Computed values

Calculations on La2SiTe (space group R-3m) with r2SCAN+rVV10 yield an average volume per atom of 32.4 Å³/atom.
With r²SCAN, we obtain for triclinic BiNbO4 an average volume per atom of 13.8 Å³/atom. In experiments on it, the volume is 13.55 Å³/atom (diffraction).
With GGA-PBEsol, we obtain for MgTiAl2 (space group P4/mmm) an average volume per atom of 16.6 Å³/atom.
Calculations on PtPb (space group P63/mmc) with r²SCAN yield an average volume per atom of 22.4 Å³/atom. Measurements on it find a volume of 21.49 Å³/atom (diffraction).
With r²SCAN, we obtain for NaPb2BiO6 (space group R3) an average volume per atom of 14.5 Å³/atom.
Calculations on Ca2CoH6 (space group Fm-3m) with r²SCAN yield an average volume per atom of 9.4 Å³/atom.
Calculations on Sr4Bi2Te3I2 (space group R-3m) with optB86b-vdW yield an average volume per atom of 39.1 Å³/atom.
Calculations on WO2I2·H2O (space group Pmn21) with r2SCAN+rVV10 yield an average volume per atom of 18.5 Å³/atom.
Calculations on Al2SiO5 (space group Pnnm) (nonmagnetic calculation) with r2SCAN+rVV10 yield an average volume per atom of 10.6 Å³/atom. When Al2SiO5 (Pnnm) is measured, the volume is 10.71 Å³/atom (295 K, diffraction).
Calculations on MgSb2O6 (space group P312) with HSE06 yield an average volume per atom of 10.7 Å³/atom. Experiment gives MgSb2O6 (P42/mnm) a volume of 10.97 Å³/atom (diffraction).
Calculations on Mo5NiGe2 (space group I4/mcm) with r²SCAN yield an average volume per atom of 14.5 Å³/atom.
With r²SCAN, we obtain for rocksalt HfC an average volume per atom of 12.5 Å³/atom.
Calculations on NbOBrCl (space group C2/c) with r²SCAN yield an average volume per atom of 23.1 Å³/atom.
With r²SCAN, we obtain for Pb3SnSiSe7 (space group P63) an average volume per atom of 27.8 Å³/atom.
With r²SCAN, we obtain for LaIr3Al2 (space group P6/mmm) an average volume per atom of 17.5 Å³/atom.
Calculations on SrCaPd2H4 (space group P4mm) with r²SCAN yield an average volume per atom of 13.2 Å³/atom.